DFT results

Formula & Space group & lab value & Theory & Volume [Å³/atom] \\
\hline
B4 Be5 V2 & No. 69 & - & GGA-PBEsol & 8.1 \\
B1 W2 & No. 136 & B1 W2 (I4/mcm): volume 12.26 Å³/atom (diffraction) & r2SCAN meta-GGA & 13.3 \\